crystal & symmetry & case & theory & remark & result & experiment \\
\hline
SnGe5Se6 & No. 6 & - & PET-MAD-S 1.6 (machine-learned potential) & - & E_form -0.20 eV atom⁻¹ & - \\
In2NSe & R-3m & on the lattice of In2NTe & PBE & - & DOS near EF (about ±0.2 eV) 0.286 states/eV per atom; average vF 8.485 10⁵ m/s & - \\
fluorite TiO2 & - & - & B3LYP & - & computed bandgap energy 2.90 eV & TiO2 (phase not stated): band gap 3.0 eV (bulk) \\
CuO & No. 225 & - & PBEsol & - & crystal density 7.263 g cm⁻³; average nearest-neighbor distance ⟨dNN⟩ 2.087 Å; cell parameter a 4.174 Å; ⟨dNN⟩ (Cu site, 6-fold coordination) 2.087 Å & CuO (C2/c): density 6.4 g/cm³ (293 to 298 K) \\
SnSi6C7 & No. 160 & -2.25% uniaxial strain along [0001] & PBEsol & - & cell parameter a 3.157 Å; cell parameter along the c axis 53.07 Å; crystal density 4.037 g cm⁻³; average nearest-neighbor distance ⟨dNN⟩ 1.872 Å; shortest Si nearest-neighbour distance 1.819 Å; maximum distance from Si to its first-shell neighbors 1.918 Å & - \\
InVC2 & No. 160 & +1.5% biaxial strain in the (11-20) plane & PBE & - & volume per atom 14.4 Å³/atom & - \\
KCuVN2 & No. 115 & - & PET-OMat-S (machine-learned potential) & - & lowest zone-centre optic mode frequency (negative when imaginary) 79.91 cm-1 & - \\
InGaSbAs & No. 160 & - & PBE & - & volume per atom 30.1 Å³/atom & - \\
Sn2HfGeN4 & No. 8 & +2.4% shear strain between [100] and [010] & PBE & - & average nearest-neighbor distance ⟨dNN⟩ 1.998 Å; shortest Sn nearest-neighbour distance 2.233 Å; maximum distance from Sn to its first-shell neighbors 2.304 Å & - \\
CdInAlO4 & No. 160 & +1.6% biaxial strain in the (11-20) plane & r²SCAN & doubtful & orientationally averaged effective hole mass (harmonic average) 2.620 m0 & - \\
RbK2Mn2F7 & No. 139 & - & MACE-MPA-0 (machine-learned potential) & not the ground state & lowest zone-centre optic mode frequency (negative when imaginary) 60.92 cm-1 & - \\
GaB2Sb3 & No. 156 & - & revPBE+D3(BJ) & doubtful: it includes the strain energy of another functional's geometry & E_form 0.37 eV atom⁻¹ & - \\
beta-Co & - & - & PW91 & - & magnetization M 1.67 μB/atom & saturation moment per atom 1.745 μB (cubic, 0 K, absolute saturation) \\
GeCo & No. 221 & no spin & PBE & - & volume per atom 12.4 Å³/atom & - \\
γ-GeTe & No. 62 & - & rev-vdW-DF2 & - & E − E_rocksalt 0.18 meV per atom & - \\
Pb2MgS2Se & No. 164 & - & rev-vdW-DF2 & - & volume per atom 25.0 Å³/atom & - \\
Ni2GeSi & No. 4 & -2.4% biaxial strain in the (001) plane, other dimensions held & PBEsol & - & average nearest-neighbor distance ⟨dNN⟩ 2.331 Å; shortest Ni nearest-neighbour distance 2.308 Å; maximum distance from Ni to its first-shell neighbors 2.867 Å & - \\
CdHgPCl & No. 25 & +2.4% biaxial strain in the (010) plane, other dimensions held & MACE-MPA-0 (machine-learned potential) & without LO-TO splitting & highest phonon wavenumber at q = 0 (without LO–TO splitting) 369 cm-1 & - \\
CaLa2CrO6 & No. 148 & - & PBEsol+U & - & volume per atom 13.0 Å³/atom & - \\
CsCl-type CoTi & - & - & PBE & - & elastic stiffness constant C12 119.8 GPa; elastic stiffness constant C44 68.50 GPa; maximum site-projected spin moment 0.965 μ_B; Poisson's ratio (Voigt–Reuss–Hill average) 0.318; polycrystalline longitudinal sound velocity 6.222 km s⁻¹; vt (polycrystal) 3.215 km s⁻¹ & C12 129 GPa (rectangular parallelepiped resonance), C44 68 GPa (rectangular parallelepiped resonance) \\
GaAs & No. 205 & on the lattice of InAs & GFN1-xTB (tight binding) & - & K0 36 GPa & unstrained GaAs (F-43m): bulk modulus 74.8 GPa \\
TiNbW2S4Se4 & No. 187 & - & r2SCAN+rVV10 & - & volume per atom 20.0 Å³/atom & - \\
SnCdSe2 & - & sheet & r²SCAN & - & cell parameter a 4.027 Å; b 11.19 Å; average nearest-neighbor distance ⟨dNN⟩ 2.629 Å; thickness between the outermost atoms 3.375 Å; shortest Se nearest-neighbour distance 2.603 Å; maximum distance from Se to its first-shell neighbors 2.833 Å & - \\
Sc5FeN6 & No. 164 & - & PET-OMat-S (machine-learned potential) & - & volume per atom 10.8 Å³/atom & - \\
Mg2Cd2O3S & No. 123 & - & PBE+D3 & doubtful: the gap is so narrow that the bands may be inverted & me* 0.17 m0 & - \\
ScSbO4 & I41/amd & - & LDA & - & lowest zone-centre optic mode frequency (negative when imaginary) 52.78 cm-1 & - \\
SbB5P6 & No. 189 & at 2 GPa & GFN1-xTB (tight binding) & - & DOS near EF (about ±0.4 eV) 0.329 states/eV per atom & - \\
HfZrO4 & No. 7 & +1.5% biaxial strain in the (010) plane & PBE & - & cell parameter a 5.152 Å; b 5.242 Å; cell parameter along the c axis 5.181 Å; crystal density 7.921 g cm⁻³; average nearest-neighbor distance ⟨dNN⟩ 2.086 Å; shortest Zr nearest-neighbour distance 2.067 Å & - \\
high-temperature clinoenstatite (MgSiO3) & - & +2% uniaxial strain along [010] & PBEsol & - & orientationally averaged effective hole mass (harmonic average) 3.528 m0; strain energy per atom 1.424 meV per atom; uniaxial stress (tension positive) 2.320 GPa & - \\
SnPt2S6 & No. 164 & +2% biaxial strain in the (0001) plane, other dimensions held & HSE06 & - & computed smallest direct gap 1.648 eV & - \\
In & Cmme & at 1 GPa & PBE & - & K0 41 GPa & In (I4/mmm) at ambient pressure: bulk modulus 41.1 GPa (300 K) \\
CsAg2In2As3 & P-4m2 & +0.75% biaxial strain in the (001) plane & PBEsol & - & lowest zone-centre optic mode frequency (negative when imaginary) -131.2 cm-1 & - \\